When Eu3PbO (Pm-3m) is calculated with r²SCAN+rVV10, the average volume per atom is 24.9 Å³ per atom.
We ran DFT (PBE) on CaGa2Al2As4 (P-3m1) and found that its average volume per atom is 23.6 Å³ per atom.
When TmPt2Sn (P63/mmc) is calculated with r2SCAN meta-GGA, the average volume per atom is 19.7 Å³ per atom.
We ran HSE06 hybrid DFT on Cs2TeO3 (P321) and found that its average volume per atom is 27.3 Å³ per atom.
When Ta5Ge3C (P63/mcm) is calculated with DFT (PBEsol), the average volume per atom is 14.9 Å³ per atom.
When Cs3As7 (P21/m) (spin-unpolarized) is calculated with r²SCAN+rVV10, the average volume per atom is 37.6 Å³ per atom. Measurements on Cs3As7 (Pbca) find a volume of 36.98 Å³/atom (diffraction).
When LiCoGeO4 (Imma) (spin-unpolarized) is calculated with r²SCAN+U, the average volume per atom is 9.3 Å³ per atom.
We ran r2SCAN meta-GGA on KTlCl4 (P21/c) and found that its average volume per atom is 30.7 Å³ per atom. As measured, KTlCl4 (I41/a) has a volume of 30.33 Å³/atom (diffraction).
We ran r²SCAN+rVV10 on InTaS2 (P-6m2) and found that its average volume per atom is 20.5 Å³ per atom.
When Cs2HgI4 (P21/m) is calculated with DFT (PBE), the average volume per atom is 54.3 Å³ per atom. Measurements on Cs2HgI4 (P21) find a volume of 50.80 Å³/atom (diffraction).
We ran r²SCAN+rVV10 on Tl2Pt3SeS3 (Cm) and found that its average volume per atom is 21.2 Å³ per atom.
We ran r2SCAN meta-GGA on U11C4S4 (C2/m) and found that its average volume per atom is 18.3 Å³ per atom.
When CdFeInS4 (P3m1) is calculated with r2SCAN meta-GGA, the average volume per atom is 21.8 Å³ per atom.
We ran DFT (PBE) on AgFeS2 (I-42d) and found that its average volume per atom is 20.7 Å³ per atom. In experiments on it, the volume is 20.04 Å³/atom (diffraction).
We ran r²SCAN+rVV10 on KOsWO6 (Ima2) and found that its average volume per atom is 14.8 Å³ per atom.
We ran HSE06 hybrid DFT on SrZn(CO3)2 (R-3) and found that its average volume per atom is 11.7 Å³ per atom.
We ran r2SCAN meta-GGA on Ag2AlBS4 (I-4) and found that its average volume per atom is 18.6 Å³ per atom.
When Ag2ReI6 (R-3) is calculated with r²SCAN+rVV10, the average volume per atom is 33.2 Å³ per atom.
When BaAl2Si2 (I4/mmm) is calculated with DFT (PBE), the average volume per atom is 22.6 Å³ per atom. In the lab, BaAl2Si2 (Pnma) shows a volume of 23.16 Å³/atom (298 K, diffraction).
We ran r2SCAN meta-GGA on GdAg3 (I4/mmm) and found that its average volume per atom is 20.6 Å³ per atom.
When Ba2CrTcO6 (Fm-3m) is calculated with r²SCAN+U, the average volume per atom is 12.7 Å³ per atom.
When LiSrSF (P4/nmm) is calculated with HSE06 hybrid DFT, the average volume per atom is 17.5 Å³ per atom.
When Mn3FeGaS6 (C2) is calculated with r2SCAN meta-GGA, the average volume per atom is 21.4 Å³ per atom.
We ran DFT (PBEsol) on Bi2GeTe4 (R-3m) and found that its average volume per atom is 31.3 Å³ per atom. Experiment gives Bi2GeTe4 (R-3m) a volume of 29.61 Å³/atom (diffraction).
When LaPt3B2 (P6/mmm) is calculated with r2SCAN meta-GGA, the average volume per atom is 14.7 Å³ per atom.
When Ni12H (P-3m1) is calculated with r2SCAN meta-GGA, the average volume per atom is 9.9 Å³ per atom.
We ran DFT (PBE) on LuB3O6 (P63/mmc) and found that its average volume per atom is 15.4 Å³ per atom.
We ran r2SCAN meta-GGA on TeO2 (P21/c) and found that its average volume per atom is 17.0 Å³ per atom. In the lab, TeO2 (P41212) shows a volume of 14.66 Å³/atom (diffraction).
When LaPdAuSnGe (P4/nmm) is calculated with r2SCAN meta-GGA, the average volume per atom is 21.8 Å³ per atom.
When Mg2PdAg (Fm-3m) is calculated with DFT (PBE), the average volume per atom is 17.3 Å³ per atom.
When NaAuTe (P63/mmc) is calculated with HSEsol, the average volume per atom is 25.9 Å³ per atom. In the lab, it shows a volume of 25.54 Å³/atom (diffraction).
We ran HSEsol on Tl2Cu2SnS4 (C222) and found that its average volume per atom is 22.0 Å³ per atom. Measurements on Tl2Cu2SnS4 (Ibam) find a volume of 22.58 Å³/atom (175 K, diffraction).